Calculated properties

r2SCANh, of the electrons alone, at long wavelengths predicts that Au₂CaO₄ (I4₁/a) has a birefringence Δn of 0.301 and a n of 2.389. r2SCAN predicts that Pt₃Re₄ (P3̄m1) has a B0 of 344 GPa. HSE06 gives AgRb₂SbTe₄ (I4̄2m) a net magnetic moment μ of 0.00 μB/atom. r2SCAN predicts that HfNi₂S₄ (I4₁/a) has a ρ of 6.20 g/cm3, a decomposition energy (negative if stable) of 72 meV per atom and an energy of cohesion of 4.91 eV per atom. a learned potential, on a structure that the potential relaxed and DFT didn't gives Tc₃ScLi₂N₆ (P6₃/mcm) a MLIP-relaxed volume (no DFT relaxation) of 9.36 Å³ per atom, a MLFF formation energy E_form of the MLFF-optimised structure without DFT re-optimisation of -0.581 eV per atom and a MLIP energy above competing phases (MLIP-relaxed structure, no DFT relaxation) of 60 meV per atom. r2SCAN+rVV10 gives the (001) face of ordered AgMg₂.₅Cd₁.₅I₉ (C2) an ionization potential (IP) of 6.38 eV. r2SCAN predicts that VScO₄ (P2/c) has a calculated minimum vertical gap between the valence and conduction bands of 2.37 eV. Measurements on VScO4 (I41/amd) find an optical gap of 3.49 eV (77 K, lowest band of the luminescence excitation spectrum). PBEsol predicts that the (110) face of InNiSc₂ (Fm3̄m) (without spin polarization) has a work function of 3.81 eV.